Simulation summary

## Co3 Mg2 O5 (I-4m2, No. 119)
SevenNet-0 (machine-learned potential) results
lowest optical phonon at the zone centre (negative if imaginary): 80.76 cm⁻¹

## Bi2 Ge1 Te4, two-dimensional crystal
MACE-MPA-0 (machine-learned potential) results
lowest optical phonon at the zone centre (negative if imaginary): 25.49 cm⁻¹

## Nb2CGa MAX phase
WC results
density of states within about 0.2 eV of the Fermi level: 0.439 states/eV per atom

## Ge7 Si1 (Pmm2, No. 25)
GFN1-xTB (tight binding) results
remark: doubtful: so small a gap may close between the k-points
calculated band gap: 0.1 eV

## Pb3S2Se (I4/mmm)
DFT-PBE results
elastic constant C13: 15.10 GPa
elastic constant C33: 120.6 GPa
elastic constant C44: 17.68 GPa
Poisson's ratio (Hill average): 0.263
longitudinal speed of sound in a polycrystal: 3.424 km/s
transverse speed of sound in a polycrystal: 1.941 km/s

## GaB5N3As3 (P-6m2)
GFN1-xTB (tight binding) results
remark: doubtful: it relaxed to a cell whose proportions differ from the given one's by over 8%
volume: 13 Å³ per atom

## Hf1 S4 Zr1, two-dimensional crystal
MACE-MPA-0 (machine-learned potential) results
lowest optical phonon at the zone centre (negative if imaginary): 49.24 cm⁻¹

## H2 K1 Na1 Te2 (Pm, No. 6), ε_[010] = +2.4%, uniaxial
WC results
hole mass (harmonic mean over directions): 0.545 m_e
energy relative to the unstrained cell: 0.404 meV/atom
uniaxial stress, positive in tension: 0.135 GPa

## Nb4 Ru8 Ta1 Ti3 (P4mm, No. 99), pressure: 16 GPa
DFT-r2SCAN results
calculated band gap: 0.0 eV

## Cu2 Ga2 S1 Se3 (P3m1, No. 156)
PBE+D3(BJ) results
remark: doubtful
density of states within about 0.2 eV of the Fermi level: 0.251 states/eV per atom

## wurtzite BP (P63mc), at 7.5 GPa
PET-MAD-S 1.6 (machine-learned potential) results
remark: without LO-TO splitting
highest zone-center phonon: 848 cm⁻¹
experimental value: BP (zinc blende, F-43m) at ambient pressure: highest zone-centre phonon = 794 cm⁻¹ (300 K, Raman scattering)

## Ge2 Sb1 Sc1 Se5, two-dimensional crystal, -3% in-plane biaxial strain
DFT-HSE06 results
remark: doubtful
ionization energy: 4.5 eV

## Li2Cu4FeO4 (P42/nmc)
PBE+U results
magnetic moment: 0.4 μB per atom

## Cd1 Mg4 O6 Zn1 (P2/m, No. 10), pressure: 16 GPa
DFT (LDA) results
volume: 9 Å³ per atom

## As3 In4 Sb1 (P-43m, No. 215), ε_biax = +2% in the (001) plane
DFT-PBEsol results
energy relative to the unstrained cell: 4.104 meV/atom
mean in-plane stress, positive in tension: 1.266 GPa

## Au1 Pb4 (Ccce, No. 68), +3.6% [100]/[001] shear strain
MACE-MPA-0 (machine-learned potential) results
energy relative to the unstrained cell: 1.360 meV/atom
shear stress: 0.405 GPa